Simulation summary

WGeSi (I4mm) by PBEsol => volume 14.2 Å³ per atom
BTaO4 (I41/amd) by PBEsol => volume 8.9 Å³ per atom; vs experimental value: volume = 8.82 Å³/atom (diffraction)
CoAgCu₃ (Imm2) by SevenNet-l3i5 (machine-learned potential) => volume 13.1 Å³ per atom
Al₄GeO₈ (C2/m) by PET-MAD-S 1.6+D3(BJ) (machine-learned potential) => volume 9.8 Å³ per atom
body-centered cubic elemental sodium by PBEsol => volume 36.3 Å³ per atom; vs experimental value: volume = 37.71 Å³/atom (5 K, diffraction)
ordered MoS₁.₂₅Se₀.₂₅Te₀.₅ (Cm) by r2SCAN+D3(BJ) => volume 20.2 Å³ per atom
γ-phosphorus(V) nitride by LDA => volume 9.1 Å³ per atom; vs experimental value: volume = 9.25 Å³/atom (diffraction)
ordered Mg₀.₅Zn₀.₅O (P4/mmm) by PBEsol => volume 9.5 Å³ per atom